| Compound | Symmetry | System | Theory | Remark | Result | experimental value |
|---|---|---|---|---|---|---|
| W | Im-3m | - | DFT (PBEsol) | - | atomic volume 16 Å³ per atom | volume = 15.85 Å³/atom (diffraction) |
| Bi2SSeTe | #160 | +1% equibiaxial strain in (0001), other strain components zero | PBE+D3(BJ) | - | calculated smallest valence-to-conduction band gap at the same k-point 0.227 eV | - |
| Cd$_2$BiTaO$_6$ | R-3 | -2% isotropic strain within the (0001) plane | DFT (PBE) | - | lattice constant a 5.704 Å; lattice parameter c 14.84 Å; density 8.468 g cm⁻³; mean nearest-neighbor separation 2.078 Å; smallest first-neighbour distance of bismuth 2.356 Å; d$_{max}$ from Bi to its first coordination shell 2.356 Å | - |
| Hf$_2$SnSiO$_8$ | I-4m2 | +1.5% isotropic strain within the (100) plane | r2SCAN meta-GGA | - | atomic volume 12 Å³ per atom | - |
| BaAl$_2$TiO$_6$ | P4/mmm | - | MACE-MPA-0+D3(BJ) (machine-learned potential) | without LO-TO splitting | highest phonon wavenumber at q = 0 (without LO–TO splitting) 923 cm-1 | - |
| high-temperature clinoenstatite (magnesium metasilicate) | C2/c | -2% axial strain in the [010] direction | DFT (PBEsol) | - | hole effective mass (harmonic mean over directions) 3.247 m₀; elastic strain energy 1.794 meV per atom; uniaxial stress (+ tensile, − compressive) -2.449 GPa | - |
| Tb3Al | Pm-3m | +1% uniaxial strain along [111] | DFT (PBE) | - | lattice constant a 4.752 Å; density 7.798 g cm⁻³; mean nearest-neighbor separation 3.347 Å; smallest first-neighbour distance of aluminum 3.347 Å; d$_{max}$ from Al to its first coordination shell 3.372 Å; average Poisson strain -0.110 % | - |
| Sr$_2$SnTiO$_6$ | I4/m | - | PBE0 | - | calculated smallest valence-to-conduction band gap at the same k-point 5.439 eV | - |
| Ti$_3$MoAl$_8$ | Amm2 | -1.5% axial strain in the [100] direction | r2SCAN meta-GGA | - | average DOS within approximately ±0.4 eV of the Fermi level 0.497 states/eV per atom; elastic strain energy 2.012 meV per atom; uniaxial stress (+ tensile, − compressive) -2.655 GPa | - |
| Ga2AlSb2As | P3m1 | - | PET-OMat-S (machine-learned potential) | - | second-order elastic constant C$_{44}$ 27.53 GPa; Poisson's ratio (Voigt–Reuss–Hill average) 0.242; theoretical Vickers hardness (H$_v$, empirical model) 4.724 GPa; longitudinal wave velocity of the polycrystalline aggregate 4.360 km s⁻¹; transverse acoustic velocity v$_T$ in polycrystalline form 2.544 km s⁻¹; Debye temperature Θ$_D$ from the average sound velocity 277.4 K | - |
| ScSi$_2$TaO$_8$ | I-4m2 | - | SevenNet-l3i5 (machine-learned potential) | - | second-order elastic constant C$_{44}$ 94.14 GPa; Poisson's ratio (Voigt–Reuss–Hill average) 0.310; longitudinal wave velocity of the polycrystalline aggregate 8.255 km s⁻¹; transverse acoustic velocity v$_T$ in polycrystalline form 4.330 km s⁻¹; Debye temperature Θ$_D$ from the average sound velocity 655.4 K | - |
| AgH$_4$BiO$_4$ | P2/m | - | PBE+D3(BJ) | - | calculated band gap 1.1 eV | - |
| NiAuIn$_2$ | P2/m | -1.5% isotropic strain within the (100) plane | DFT (PBE) | doubtful | elastic strain energy 2.888 meV per atom | - |
| TaSi$_7$C$_8$ | P3m1 | - | GFN1-xTB (tight binding) | - | atomic volume 12 Å³ per atom | - |
| lanthanum hexaboride | Pm-3m | fixed SrB$_6$ cell | DFT (PBE) | - | average DOS within approximately ±0.2 eV of the Fermi level 0.136 states/eV per atom | - |
| ordered WS$_{0.5}$Te$_{1.5}$ | P3m1 | - | rev-vdW-DF2 | - | density 9.284 g cm⁻³; mean nearest-neighbor separation 2.637 Å; lattice constant a 3.438 Å; lattice parameter c 13.68 Å; mean bond length between the W site and its 6 nearest neighbours 2.661 Å | - |
| Fe$_2$CoPd$_2$Ni$_3$ | C2/m | +1.6% isotropic strain within the (010) plane | DFT (PBEsol) | doubtful | mean in-plane stress σ$_∥$ (positive = tensile) 6.667 GPa | - |
| PtNiCu$_3$ | R3m | +2% isotropic strain within the (0001) plane | EAM (force field) | - | elastic strain energy 7.038 meV per atom; mean in-plane stress σ$_∥$ (positive = tensile) 4.364 GPa | - |
| TaReS$_2$Se$_2$ | - | 2D sheet | DFT (PBEsol) | - | mean nearest-neighbor separation 2.432 Å; thickness d from the bottommost to the topmost atom 3.453 Å; lattice constant a 3.234 Å; cell length b 5.583 Å; mean bond length between the Re site and its 6 nearest neighbours 2.451 Å | - |
| InGaAlN3 | P3m1 | at 6 GPa | AM05 | - | calculated band gap 1.0 eV | - |
| V2TaAsS6 | Cm | - | HSE06 hybrid DFT | doubtful: the step to a band edge, which was taken from another method's bands, may not hold here | calculated band gap 0.4 eV | - |
| AgAl | P-6m2 | +2% biaxial strain in the (0001) plane | SevenNet-0 (machine-learned potential) | - | elastic strain energy 3.822 meV per atom; mean in-plane stress σ$_∥$ (positive = tensile) 1.769 GPa | - |
| ordered Hf$_{0.5}$Ti$_{0.5}$O$_2$ | R-3m | fixed HfZrO$_4$ cell | DFT (PBE) | - | calculated band gap 1.3 eV | Hf0.5Ti0.5O2 (orthorhombic, Pbcn): optical gap = 3.42 eV (film, annealed, indirect allowed transition, XPS Hf:Ti 0.38:0.62, optical absorption) |
| RbKCa$_2$F$_6$ | Fm-3m | +3% axial strain in the [001] direction | r2SCAN meta-GGA | - | density 2.952 g cm⁻³; mean nearest-neighbor separation 2.411 Å; smallest first-neighbour distance of potassium 3.129 Å; d$_{max}$ from K to its first coordination shell 3.183 Å; average Poisson strain -0.395 % | - |
| GeNbCSn | P3m1 | - | r2SCAN meta-GGA | - | atomic volume 19 Å³ per atom | - |
| V$_2$SbTe$_2$ | P6$_3$/mmc | - | rev-vdW-DF2 | - | net spin moment 0.6 μ_B/atom | - |
| NaLiAs$_2$Se$_4$ | Cm | +2% strain along [010], no Poisson relaxation | DFT-LDA | - | hole effective mass (harmonic mean over directions) 0.735 m₀ | - |
| Ti$_3$VSi$_4$ | Pmmm | - | r2SCAN meta-GGA | - | lattice constant a 3.526 Å; cell length b 4.222 Å; lattice parameter c 7.538 Å; density 4.540 g cm⁻³; mean nearest-neighbor separation 2.568 Å | - |
| α-lithium nitride | - | +3% biaxial (10-10) strain at constant perpendicular cell length | GW (G₀W₀@PBE) | - | calculated smallest valence-to-conduction band gap at the same k-point 1.759 eV | - |
| Sr$_2$HfTiO$_6$ | Amm2 | +1.5% [001]/[100] shear strain | r2SCAN meta-GGA | doubtful | hole effective mass (harmonic mean over directions) 1.355 m₀ | - |
| SrCaNbTiO$_6$ | F-43m | - | DFT (PBEsol) | doubtful: it includes the strain energy of another functional's geometry | formation energy -3.0 eV/atom | - |
| ordered Ge$_{0.5}$Si$_{0.5}$O$_2$ | P2$_1$ | - | HSE06@PBE | - | calculated smallest valence-to-conduction band gap at the same k-point 5.912 eV | - |